W2Pt4Ni3 [C2/m]
functional: r2SCAN meta-GGA
cell volume per atom: 13.7 Å³/atom

YBiO3 [R-3]
functional: r2SCAN meta-GGA
cell volume per atom: 15.5 Å³/atom

SmN [Fm-3m]
functional: DFT (PBEsol)
cell volume per atom: 15.2 Å³/atom
experimental value: volume = 16.08 Å³/atom (diffraction)

TaNiRh [C2]
functional: r2SCAN meta-GGA
remark: doubtful
cell volume per atom: 14.1 Å³/atom